* N2TiV4Zr in Imma: PBEsol atomic volume 12.1 Å³ per atom
* AgCu4Al3 in Pmma, neutral Ag-on-Al antisite (site 1 of 3), 32-atom cell, from the pure elements: PBEsol formation energy 0.52 eV
* B2BaO6Sc in R-3, neutral scandium on the barium site, 40-atom supercell: r2SCAN+D3(BJ)+SOC density of electronic states g(E) within roughly 0.4 eV on either side of the Fermi level 0.505 states/eV per atom
* Au4InSrZn, (100) surface slab, slab thickness of about 7 Å: PBEsol density of electronic states g(E) within roughly 0.2 eV on either side of the Fermi level 0.325 states/eV per atom
* CoGaGe in F-43m, (1 1 0) slab, film 7.9 angstroms in thickness: r2SCAN vacuum work function 4.65 eV
* Ba5Cd3Zn3 in P-6m2: PET-OMat-S (machine-learned potential) VRH shear modulus G 7.04 GPa, VRH-averaged elastic modulus E 18.79 GPa, elastic stiffness constant C11 27.25 GPa, elastic stiffness constant C12 14.55 GPa, elastic stiffness constant C13 12.08 GPa, elastic stiffness constant C33 40.34 GPa
* NiAs-type IrSn: SOGGA atomic volume 19.0 Å³ per atom [measured: volume 19.05 Å³/atom (diffraction)]
* BiCa2O6Sc in P21/c: PBEsol (remark: doubtful) orientationally averaged effective hole mass (harmonic average) 2.003 m0
* Co2Si3, (0001) surface slab, about 9 Å thick, with aluminum in place of the outermost silicon: HSE06 computed Eg 0.00 eV
* Hg2ZnTe3 in I-4m2, Bi substituting for Te (next to 4 Hg), 1 in 15: PET-OMAD-S (machine-learned potential) substitutional energy 1.06 eV
* Al2CS in I-42d, (1 1 0) slab, film 8.9 angstroms in thickness: rMS-RPBEl ionisation energy 4.89 eV
* AsHf2NiP in P63/mmc, (10-10) slab, film 13.0 angstroms in thickness: PBEsol vacuum work function 3.92 eV